DFT results

GaAlF6 in R-3, S on the F site | r2SCAN with HSE06 band edges (remark: further charges may be stable) | zero-phonon line (ZPL) for hole capture at q = -1 6.04 eV | relaxation energy E_rel (hole capture, initial charge -1) 1.46 eV | avg. phonon energy (h⁺ capture at q = -1) 58 meV | lower limit on the Huang–Rhys factor for hole capture by a center of charge -1 25.1 | classical nonradiative hole-trapping barrier (defect charge -1 before capture) 3.58 eV | emission peak energy for radiative hole capture in charge state -1 4.58 eV
Sr7Hf(BO3)6 in R-3, Li on the Sr site, Wyck. 18f, x/a = 0.04, y/b = 0.46, z/c = 0.32 | r2SCAN with HSE06 band edges (remark: further charges may be stable) | FWHM at 300 K of the luminescence from electron capture by a centre of charge 0 0.84 eV
MnInO3 in P63/mmc, (10-11) surface, ending in half a plane of In over 2 O, from the bulk band edges | HSE06 hybrid DFT | electron affinity χ 3.34 eV
Bi2O2(SO4) in C2/c, (110)-oriented surface, top layer O (out of 5 O), then O (out of OS), S (out of OS), 4 O (out of 5 O) and Bi | r2SCAN meta-GGA | calculated Eg,surf 3.20 eV
YZnGa (10-10) in P63/mmc, top layer ZnGa, then 2 Y | r2SCAN meta-GGA | Zn surface-atom displacement along the outward normal, referenced to the slab center 0.10 Å | Ga surface-atom displacement along the outward normal, referenced to the slab center 0.06 Å
Zr3CuO in Cmcm, isolated Co solute atom | r2SCAN meta-GGA (remark: it replaces Cu; with a chemical potential of -0.34 eV for the replaced atom) | solution enthalpy referenced to the pure solute element -0.58 eV
Ga2GeO5 (011) in Pnnm, top layer O, then GaO2 | r2SCAN meta-GGA | calculated Eg,surf 2.86 eV
1T'-tantalum(IV) telluride, neutral missing Ta atom, Wyckoff position 2a at (0, 0, 0), Ta-rich limit | r2SCAN+rVV10 | defect formation energy (no ionic relaxation) 2.82 eV | net moment change 0.0 Bohr magnetons
Ba3Al2F12 in Pnnm, interstitial F | r2SCAN with HSE06 band edges | no-phonon line energy for electron trapping by the defect in charge state 0 6.71 eV | Franck–Condon shift for electron capture at charge 0 2.94 eV | Eem (radiative e⁻ capture, initial charge 0) 3.76 eV | FWHM at 300 K of the luminescence from electron capture by a centre of charge 0 0.98 eV
hafnon (hafnium(IV) silicate), P–vacancy defect pair (P_Si–v_Si) | PBE0 (remark: P_Si–v_Si(-3) may not be converged; P_Si–v_Si(-5) has rearranged away from the named sites; P_Si–v_Si(-5) may not be converged; P_Si–v_Si can rearrange into a lower defect) | (3−/5−) CTL above the VBM 6.94 eV
MgTe2O5 in Pbcn | r2SCAN meta-GGA | formation energy per atom -1.60 eV per atom
NdCuS2 in P21/c, missing Nd atom, in the growth regime where the defect forms most readily | r2SCAN with HSE06 band edges | formation energy (EF = Eg/2) 1.29 eV
α-GeTe in R3m, Te on Ge's site | r2SCAN+rVV10 with HSE06 band edges (remark: further charges may be stable) | no-phonon line energy for electron trapping by the defect in charge state +1 0.52 eV | Franck–Condon shift for electron capture at charge +1 0.17 eV | ⟨ħω⟩ (e⁻ capture, initial q = +1) 15 meV | lower bound to the Huang-Rhys S factor for electron capture at a centre in charge state +1 11.1 | classical nonradiative multiphonon (NMP) barrier for electron capture in charge state +1 0.17 eV | Eem (radiative e⁻ capture, initial charge +1) 0.35 eV
calcium metagermanate wollastonite (01-1), top layer O, then O and O, from the bulk band edges | HSE06 hybrid DFT | IP 8.33 eV
tellurium in R-3, hole self-trapping | r2SCAN+rVV10 (remark: no self-trapped carrier was found) | energy gain of the trapped state over the delocalized state 0.00 eV
MgSi0.5Ge0.5N2 in Pna21, random alloy | r2SCAN meta-GGA | mixing energy 7.1 meV per atom | solid-solution interaction parameter W 0.114 eV per shared site | mass density 3.82 g/cm^3 | departure of the cell volume from Vegard's law (positive if larger) 0.0 %
monoclinic HfO2 in P21/c, N on O's site next to Y on Hf's site | HSE06 hybrid DFT (remark: the host may rearrange around N_O–Y_Hf(+5); N_O–Y_Hf(+5) may not be converged; the host may rearrange around N_O(+6); N_O(+6) may not be converged; the host may rearrange around Y_Hf(+1)) | binding energy (Fermi level at the host's own trapped hole's level, energy cost of separating the pair) 1.09 eV
beta-carborundum, B–vacancy defect pair (B_C–v_C) | HSE06 hybrid DFT | M_tot (q = +1) 0 Bohr magnetons | M_tot (q = 0) 1 Bohr magnetons | M_tot (q = -1) 0 Bohr magnetons
Ag3BiCd2O6 in C2/m | r2SCAN meta-GGA | formation energy per atom -0.81 eV per atom
Cu2Ga2Te3S (11-1) in C2, top layer CuGaTeS, then GaTe and, on the other side, top layer Cu, then Te | r2SCAN+rVV10 | average surface energy of the two slab faces 0.52 J m-2 | mean surface stress (fxx + fyy)/2 (tension positive) 0.3 N/m
molybdenite (moly disulfide) in P63/mmc, H interstitial, in the growth regime where the defect forms most readily | r2SCAN+rVV10 with HSE06 band edges | formation energy (EF = Eg/2) 2.02 eV
BiInTe2 in R3m, Mn on the Bi site | r2SCAN+rVV10 with HSE06 band edges (remark: further charges may be stable; The perfect crystal gains by a distortion that a defect or a carrier set off in another calculation, so it is probably unstable at 0 K, and these numbers are for the undistorted form; Its formation energy is below zero at every Fermi level, so either the crystal takes up this defect in bulk, or a competing phase that would limit it isn't listed) | number of singly occupied orbitals in the -1 charge state 5
Cu2In2O5 in Pna21, neutral missing O atom, Wyckoff position 4a at (0.12, 0.19, 0.55), O-rich limit | r2SCAN meta-GGA | formation enthalpy 3.09 eV
KZr(HPO4)(PO4) in P2/c, Ba on the K site, on the 2e position, fractional coordinates 0, 0.02, 0.25 | r2SCAN with HSE06 band edges (remark: further charges may be stable) | zero-phonon line (ZPL) for hole capture at q = 0 4.85 eV | relaxation energy E_rel (hole capture, initial charge 0) 1.08 eV | avg. phonon energy (h⁺ capture at q = 0) 104 meV | classical nonradiative hole-trapping barrier (defect charge 0 before capture) 3.30 eV | emission peak energy for radiative hole capture in charge state 0 3.77 eV | emission FWHM at 300 K for hole capture in charge state 0 0.80 eV
Cu3MgFe2O8 (10-11) in R-3m, top layer half a plane of O, then Fe and, on the other side, top layer half a plane of O, then O | r2SCAN meta-GGA | average surface energy of the two slab faces 1.75 J m-2 | mean surface stress (fxx + fyy)/2 (tension positive) 1.4 N/m
Bi2OS2 in P4/nmm, S-on-Bi antisite defect, Wyckoff position 2c at (0.25, 0.25, 0.63), growth conditions giving the defect its lowest formation energy | r2SCAN+rVV10 with HSE06 band edges | formation energy (charge +1, Fermi level at VBM) 1.37 eV | formation energy (charge 0, Fermi level at VBM) 1.81 eV | formation energy (charge -1, Fermi level at VBM) 2.58 eV
Sr4IrO6 (10-11) in R-3c, top layer O, then 2 Sr, from the bulk band edges | r2SCAN meta-GGA | electron affinity χ 1.98 eV
monoclinic CsSnCl3 in P21/c, (010) surface, ending in half a plane of Cs over SnCl, from the bulk band edges | HSE06 hybrid DFT | IP 5.56 eV; vs measured: CsSnCl3 (Pm-3m): ionisation energy 6.44 eV (film, UPS aligned with DFT DOS)
LaY2Cu2Al7 (01-12) in R-3m, top layer CuAl2, then Y | r2SCAN meta-GGA | Cu surface-atom displacement along the outward normal, referenced to the slab center -0.26 Å | Al surface-atom displacement along the outward normal, referenced to the slab center -0.06 Å
InAlP2 (101) in I-42d, top layer half a plane of P, then In | r2SCAN meta-GGA | occupied surface-state energy referenced to the valence band top 0.28 eV | depth of empty surface states below the conduction band minimum 0.23 eV | scalar surface stress ½ Tr f (positive if tensile) 1.9 N/m
Ba2Mg(BO3)2 in R-3m, (01-18) surface, ending in 2 O over B | r2SCAN meta-GGA | calculated Eg,surf 3.39 eV
Pd1−xRhx (x = 0.508) in Fm-3m, random mixed crystal | r2SCAN meta-GGA | ⟨dNN(Pd–Pd)⟩ 2.74 Å | ⟨dNN(Pd–Rh)⟩ 2.74 Å | ⟨dNN(Rh–Rh)⟩ 2.70 Å